DFT results

crystal & space group & case & functional & volume [Å³/atom] & experiment \\
\hline
cubic Kr & No. 223 & 3 GPa & LDA & 31.7 & - \\
cubic barium aluminum bismuth oxide (Ba2AlBiO6) & No. 225 & - & rMS-RPBEl & 13.9 & - \\
orthorhombic LaBr2Cl & No. 63 & - & HSE06 & 33.9 & - \\
hexagonal lanthanum copper silicide (LaCuSi) & No. 194 & - & PBEsol+U & 20.7 & volume = 21.41 Å³/atom (diffraction) \\
orthorhombic La-In-Zn-Sn compound LaInZnSn & No. 47 & - & PBEsol & 24.4 & - \\
monoclinic AlIn3P3Sb & No. 6 & under uniaxial strain of -1.2% in the [100] direction & r2SCAN+SOC & 26.3 & - \\
tetragonal V-Rh-Zn compound VRhZn & No. 129 & (001) biaxial strain, ε = -1% & r2SCAN+D3(BJ)-ATM & 13.2 & - \\
ZrS3 & P21/m & - & HSE06+D3 & 21.1 & - \\
rhombohedral ordered Sn0.25Ge0.625Si0.125 & No. 160 & - & PBEsol & 25.2 & - \\
Hf2TiGeC4 & P3m1 & - & HSE06 & 14.1 & - \\
cubic zirconium tantalum carbide (ZrTa3C4) & No. 221 & - & HISS+SOC & 11.3 & - \\
monoclinic hafnium titanium oxide (HfTi2O6) & No. 8 & - & MACE-MPA-0 (machine-learned potential) & 12.1 & - \\
tetragonal ordered Mg0.5Zn0.5O & No. 129 & (001) biaxial strain, ε = -3% & PBEsol & 9.3 & - \\
tetragonal Rh-Cu-Al compound Rh2CuAl & No. 123 & - & PBEsol & 12.8 & - \\
tetragonal Mg-Sc-In compound MgSc2In & No. 123 & - & SG4 & 21.9 & - \\
Ca2PtAuP2 & P-6m2 & - & optPBE-vdW & 20.9 & - \\